DFT results

BiCoTi [F-43m]; GGA-PBEsol; C44: 48.39 GPa; Poisson's ratio (Voigt–Reuss–Hill average): 0.310; polycrystalline longitudinal sound velocity: 4.674 km/s; polycrystalline shear wave velocity: 2.451 km/s; θ_D^el: 314.1 K
hcp Sc [P63/mmc], at 6 GPa; PET-OMAD-S (machine-learned potential); C44: 29.99 GPa; Poisson's ratio (Voigt–Reuss–Hill average): 0.297; polycrystalline longitudinal sound velocity: 5.515 km/s; polycrystalline shear wave velocity: 2.961 km/s; θ_D^el: 355.6 K; vs expt.: Sc (P63/mmc) at ambient pressure: C44 27.7 GPa (single crystal), Poisson's ratio 0.268 (single crystal, Hill average of measured single-crystal constants), longitudinal speed of sound 5.57 km/s, transverse speed of sound 3.07 km/s (polycrystal, transducer transit time), Debye temperature 360 K (low-temperature value)
Pd, at 8 GPa; GGA-PBE; C44: 79.33 GPa; Poisson's ratio (Voigt–Reuss–Hill average): 0.384; polycrystalline longitudinal sound velocity: 4.865 km/s; polycrystalline shear wave velocity: 2.112 km/s; θ_D^el: 289.6 K; vs expt.: Pd (Fm-3m) at ambient pressure: C44 71.7 GPa (single crystal, 300 K, adiabatic), Poisson's ratio 0.375, transverse speed of sound 1932 m/s (polycrystal, 293 K); Pd (fcc, Fm-3m) at ambient pressure: longitudinal speed of sound 4540 m/s (293 K), Debye temperature 275 K (calorimetric, approximate)
B2 CaCd; GGA-PBEsol; C44: 32.73 GPa; Poisson's ratio (Voigt–Reuss–Hill average): 0.253; polycrystalline longitudinal sound velocity: 3.695 km/s; polycrystalline shear wave velocity: 2.123 km/s; θ_D^el: 234.7 K
HfNi2Sn [Fm-3m], on the lattice of TiNi2Sn; GGA-PBEsol; C44: 112.0 GPa; maximum local spin moment: 0.000 μB; Poisson's ratio (Voigt–Reuss–Hill average): 0.363; polycrystalline longitudinal sound velocity: 5.193 km/s; polycrystalline shear wave velocity: 2.408 km/s; θ_D^el: 336.9 K; vs expt.: unstrained HfNi2Sn (Heusler, Fm-3m): Debye temperature 280 K
defect chalcopyrite CdIn2Se4; PET-OMAD-S (machine-learned potential); C44: 23.18 GPa; highest zone-center phonon frequency of the computed cell: 213.8 cm-1; Poisson's ratio (Voigt–Reuss–Hill average): 0.262; polycrystalline longitudinal sound velocity: 3.002 km/s; polycrystalline shear wave velocity: 1.704 km/s; θ_D^el: 185.3 K
rock-salt ScSb [Fm-3m]; GGA-PBEsol; C44: 23.96 GPa; Poisson's ratio (Voigt–Reuss–Hill average): 0.275; polycrystalline longitudinal sound velocity: 4.666 km/s; polycrystalline shear wave velocity: 2.600 km/s; θ_D^el: 296.8 K
Cu2MoTi [P-6m2]; EAM (force field) (remark: doubtful: it relaxed to a cell whose proportions differ from the given one's by over 8%); C44: 34.85 GPa; Poisson's ratio (Voigt–Reuss–Hill average): 0.355; polycrystalline longitudinal sound velocity: 4.107 km/s; polycrystalline shear wave velocity: 1.948 km/s; θ_D^el: 264.0 K
B1 HLi; GGA-PBE; C44: 48.88 GPa; Poisson's ratio (Voigt–Reuss–Hill average): 0.076; polycrystalline longitudinal sound velocity: 10.69 km/s; polycrystalline shear wave velocity: 7.241 km/s; θ_D^el: 1176 K; vs expt.: C44 46.37 GPa (single crystal, 298 K, 7Li isotope, adiabatic), Poisson's ratio 0.08 (polycrystal, 298 K, 7Li isotope, ultrasound), longitudinal speed of sound 10.15 km/s (polycrystal, 298 K, 7Li isotope, Voigt average of single-crystal constants, ultrasound), transverse speed of sound 6.75 km/s (polycrystal, 298 K, 7Li isotope, ultrasound), Debye temperature 953 K (0 to 300 K, calorimetric, 7LiH, average over temperature range)
Ru2TaTi [P4/mmm]; SevenNet-l3i5 (machine-learned potential); C44: 62.50 GPa; Poisson's ratio (Voigt–Reuss–Hill average): 0.413; polycrystalline longitudinal sound velocity: 5.248 km/s; polycrystalline shear wave velocity: 2.020 km/s; θ_D^el: 274.5 K
CP2Sr [R-3m]; GGA-PBEsol; C44: -1.81 GPa
fluorite-type LuH2 [Fm-3m]; GGA-PBE; C44: 78.04 GPa; Poisson's ratio (Voigt–Reuss–Hill average): 0.231; polycrystalline longitudinal sound velocity: 4.356 km/s; polycrystalline shear wave velocity: 2.576 km/s; θ_D^el: 388.1 K; vs expt.: Debye temperature 361 K
AgLaSb2 [P4/nmm], at 8 GPa; PET-OMAD-S (machine-learned potential); C44: 44.47 GPa; Poisson's ratio (Voigt–Reuss–Hill average): 0.306; polycrystalline longitudinal sound velocity: 4.163 km/s; polycrystalline shear wave velocity: 2.202 km/s; θ_D^el: 257.6 K; vs expt.: AgLaSb2 (layered tetragonal Sb-square-net structure, P4/nmm) at ambient pressure: Debye temperature 260 K (single crystal, calorimetric, relaxation calorimetry)
AlAs2In2Sb [I-4m2]; GGA-PBEsol; C44: 33.14 GPa; Poisson's ratio (Voigt–Reuss–Hill average): 0.294; empirically estimated Vickers hardness: 3.909 GPa; polycrystalline longitudinal sound velocity: 4.143 km/s; polycrystalline shear wave velocity: 2.236 km/s; θ_D^el: 244.1 K
CuRu3 [P-6m2]; PET-OMAD-S (machine-learned potential); C44: 103.2 GPa; Poisson's ratio (Voigt–Reuss–Hill average): 0.286; polycrystalline longitudinal sound velocity: 6.053 km/s; polycrystalline shear wave velocity: 3.312 km/s; θ_D^el: 467.1 K
In2PSb [P-4m2]; GGA-PBEsol; C44: 30.81 GPa; Poisson's ratio (Voigt–Reuss–Hill average): 0.298; empirically estimated Vickers hardness: 3.682 GPa; polycrystalline longitudinal sound velocity: 3.989 km/s; polycrystalline shear wave velocity: 2.139 km/s; θ_D^el: 229.4 K
LiO3Br [R3m]; MACE-MPA-0+D3(BJ) (machine-learned potential); C44: 4.98 GPa; Poisson's ratio (Voigt–Reuss–Hill average): 0.344; polycrystalline longitudinal sound velocity: 3.530 km/s; polycrystalline shear wave velocity: 1.721 km/s; θ_D^el: 225.7 K
breithauptite (NiSb); PET-OMAD-S (machine-learned potential); C44: 64.42 GPa; Poisson's ratio (Voigt–Reuss–Hill average): 0.298; polycrystalline longitudinal sound velocity: 4.558 km/s; polycrystalline shear wave velocity: 2.445 km/s; θ_D^el: 316.9 K
Bi-I, at 4 GPa; GGA-PBEsol; C44: 30.24 GPa; Poisson's ratio (Voigt–Reuss–Hill average): 0.338; polycrystalline longitudinal sound velocity: 2.883 km/s; polycrystalline shear wave velocity: 1.426 km/s; θ_D^el: 150.5 K; vs expt.: Bi (R-3m) at ambient pressure: C44 11.51 GPa (290 K, ultrasonic pulse echo overlap), Poisson's ratio 0.33 (isotropic), longitudinal speed of sound 2200 m/s (polycrystal), Debye temperature 120 K (approximate value); Bi (α-As type, R-3m) at ambient pressure: transverse speed of sound 1140 m/s
hexagonal-diamond Ge, at 1.5 GPa; GGA-PBEsol; C44: 38.81 GPa; Poisson's ratio (Voigt–Reuss–Hill average): 0.234; polycrystalline longitudinal sound velocity: 5.034 km/s; polycrystalline shear wave velocity: 2.967 km/s; θ_D^el: 347.9 K; vs expt.: Ge (Fd-3m) at ambient pressure: Poisson's ratio 0.207 (isotropic average of measured elastic constants), longitudinal speed of sound 5.41 km/s, Debye temperature 374 K (pure); Ge (cubic, Fd-3m) at ambient pressure: transverse speed of sound 3.2 km/s
CTi [Fm-3m], on the lattice of ZrC; GGA-PBEsol; C44: 128.3 GPa; Drude ħω_p (rms average over x, y and z): 3.240 eV; ρ_0λ averaged over transport directions: 25.89 10⁻¹⁶ Ω m²; Poisson's ratio (Voigt–Reuss–Hill average): 0.112; polycrystalline longitudinal sound velocity: 6.867 km/s; polycrystalline shear wave velocity: 4.541 km/s; vs expt.: unstrained CTi (face centered cubic, Fm-3m): Poisson's ratio 0.19
As2CCa [R-3m]; LDA; C44: -3.66 GPa
MoNTi [P3m1]; PET-OMat-S (machine-learned potential); C44: 70.49 GPa; Poisson's ratio (Voigt–Reuss–Hill average): 0.300; polycrystalline longitudinal sound velocity: 7.128 km/s; polycrystalline shear wave velocity: 3.808 km/s; θ_D^el: 548.6 K
HgAl2S4 [I-4]; PET-MAD-S 1.6 (machine-learned potential); C44: 34.36 GPa; Poisson's ratio (Voigt–Reuss–Hill average): 0.269; polycrystalline longitudinal sound velocity: 4.341 km/s; polycrystalline shear wave velocity: 2.440 km/s; θ_D^el: 285.2 K